{"formula": "Cs2EuCl4", "sg": "I4/mmm", "xc": "r2SCAN+rVV10", "local magnetic moment on Eu [μ_B]": 6.83}
{"formula": "FeNiAu2", "sg": "P4mm", "xc": "r²SCAN", "local magnetic moment on Fe [μ_B]": 3.19, "local magnetic moment on Ni [μ_B]": 0.75}
{"formula": "Pd7Pt", "sg": "Fm-3m", "xc": "r²SCAN", "local magnetic moment on Pt [μ_B]": 0.43}
{"formula": "CaLa5Sn3", "sg": "P63/mcm", "xc": "r²SCAN", "local magnetic moment on Sn [μ_B]": -0.05}
{"formula": "TlCdPuCl6", "sg": "P-31c", "xc": "r2SCAN+rVV10", "local magnetic moment on Pu [μ_B]": 4.71}
{"formula": "Fr2US3", "sg": "C2/m", "xc": "r2SCAN+rVV10", "local magnetic moment on U [μ_B]": 1.92}
{"formula": "Y2Ni2Pt5Zn", "sg": "P4/mbm", "xc": "r²SCAN", "local magnetic moment on Ni [μ_B]": 0.28}
{"formula": "NaMnSi2O6 clinopyroxene", "xc": "r2SCAN+U", "local magnetic moment on Mn [μ_B]": 3.34}
{"formula": "FePd3", "sg": "I4/mmm", "xc": "r²SCAN", "local magnetic moment on Fe [μ_B]": 3.52, "measured": "FePd3 (Pm-3m): ordered moment = 2.86 μB (for Fe, ordered alloy, neutron diffraction)"}
{"formula": "Sc6CuSn2", "sg": "P-62m", "xc": "r²SCAN", "local magnetic moment on Cu [μ_B]": 0.05, "local magnetic moment on Sn [μ_B]": -0.05}
{"formula": "Ca2Co17", "sg": "R-3m", "xc": "r²SCAN", "local magnetic moment on Ca [μ_B]": -0.15}
{"formula": "Na3Np2TaN6", "sg": "C2/m", "xc": "r²SCAN", "local magnetic moment on Ta [μ_B]": 0.03}
{"formula": "Li4PbRhO6", "sg": "C2", "xc": "r²SCAN", "local magnetic moment on Rh [μ_B]": 0.54}
{"formula": "huntite-type GdAl3(BO3)4", "xc": "r²SCAN", "local magnetic moment on Gd [μ_B]": 6.88}
{"formula": "MoCo2Zn", "sg": "Fm-3m", "xc": "r²SCAN", "local magnetic moment on Co [μ_B]": 1.15, "local magnetic moment on Zn [μ_B]": -0.04}
{"formula": "Ta2MoCo", "sg": "P4/mmm", "xc": "r²SCAN", "local magnetic moment on Mo [μ_B]": -0.10, "local magnetic moment on Co [μ_B]": 1.53}
{"formula": "RbNiFeF6", "sg": "P312", "xc": "r2SCAN+U", "local magnetic moment on Ni [μ_B]": -1.75, "local magnetic moment on Fe [μ_B]": 4.09, "local magnetic moment on F [μ_B]": 0.06}
{"formula": "Sc6Co5Pt", "sg": "Cmmm", "xc": "r²SCAN", "local magnetic moment on Pt [μ_B]": 0.10}
{"formula": "AmOBr", "sg": "P4/nmm", "xc": "r²SCAN", "local magnetic moment on Am [μ_B]": 5.43, "local magnetic moment on O [μ_B]": -0.07}
{"formula": "TiPdP", "sg": "Pnma", "xc": "r²SCAN", "local magnetic moment on Ti [μ_B]": 0.58, "local magnetic moment on Pd [μ_B]": 0.08}
{"formula": "cubic SrRuO3", "sg": "Pm-3m", "xc": "r²SCAN", "local magnetic moment on Ru [μ_B]": 1.17, "local magnetic moment on O [μ_B]": 0.18, "measured": "SrRuO3 (Pnma): ordered moment = 1.4 μB (for Ru, neutron powder diffraction)"}
{"formula": "AmI3", "sg": "Cmcm", "xc": "r2SCAN+rVV10", "local magnetic moment on Am [μ_B]": 6.15}
{"formula": "PbPuF6", "sg": "R-3m", "xc": "r²SCAN", "local magnetic moment on Pu [μ_B]": 3.51}
{"formula": "NbW2Te2Se4", "sg": "P3m1", "xc": "r2SCAN+rVV10", "local magnetic moment on Nb [μ_B]": 0.35}
{"formula": "Rb2CdPuO6", "sg": "Fm-3m", "xc": "r²SCAN", "local magnetic moment on Pu [μ_B]": 1.16, "local magnetic moment on O [μ_B]": 0.09}
{"formula": "Nb2VTe4Se2", "sg": "P3m1", "xc": "r2SCAN+rVV10", "local magnetic moment on V [μ_B]": 1.38}
{"formula": "B2 TiCu", "sg": "Pm-3m", "xc": "r²SCAN", "local magnetic moment on Ti [μ_B]": 0.65, "local magnetic moment on Cu [μ_B]": 0.10}
{"formula": "CuCrAsO6", "sg": "P42nm", "xc": "r2SCAN+U", "local magnetic moment on Cu [μ_B]": 1.03, "local magnetic moment on Cr [μ_B]": -1.70}
{"formula": "Sc2Co3Ge", "sg": "P63/mmc", "xc": "r²SCAN", "local magnetic moment on Sc [μ_B]": -0.33, "local magnetic moment on Co [μ_B]": 1.64}
{"formula": "Y2Ni3RuAs4", "sg": "P-4m2", "xc": "r²SCAN", "local magnetic moment on Ru [μ_B]": 0.30}
{"formula": "Ba3Fe2IrO9", "sg": "P63mc", "xc": "r2SCAN+U", "local magnetic moment on Ir [μ_B]": 1.13}
{"formula": "Rh2FeAl", "sg": "P4/mmm", "xc": "r²SCAN", "local magnetic moment on Rh [μ_B]": 0.59, "local magnetic moment on Fe [μ_B]": 3.43}